Computed values

CrAl3O6 (R3); PBE+U; net magnetic moment μ: 0.00 μB/atom
anatase TiO2 (I41/amd), -2% uniaxial strain along [110]; DFT (PBE); ΔE vs. the undeformed cell: 2.459 meV per atom; uniaxial tensile stress (negative in compression): -3.178 GPa
FeNbSe4 (P-6m2), -2.4% biaxial strain in the (0001) plane; rev-vdW-DF2; cell parameter a: 3.310 Å; unit-cell edge length c: 12.40 Å; ρ: 6.556 g/cm3; average nearest-neighbor distance: 2.495 Å; minimum first-shell distance around Fe: 2.409 Å; maximum first-shell bond length around iron: 2.409 Å
MgSnS2, 2D form, uniaxial strain εxx = +4%, x ∥ shortest lattice vector; r2SCAN meta-GGA; effective mass of electrons: 0.48 m₀
TiSn2SiO8 (P3m1); DFT (PBEsol); E_form: -2.07 eV/atom
CuGaO2 (Cmc2_1), (001) in-plane biaxial strain of +0.75%; rev-vdW-DF2; mean atomic volume: 12.1 A^3/atom; vs expt.: unstrained CuGaO2 (R-3m): volume 11.32 Å³/atom (diffraction)
2H-Ag, initial structure: hcp; rSCAN (remark: doubtful: it includes the strain energy of another functional's geometry); structural energy difference ΔE relative to the fcc phase: 4.76 meV per atom
HfMoN2 (P-6m2); r2SCAN meta-GGA; DOS within ~0.2 eV of EF: 0.401 states/eV per atom; mean Fermi velocity ⟨vF⟩: 4.775 10⁵ m/s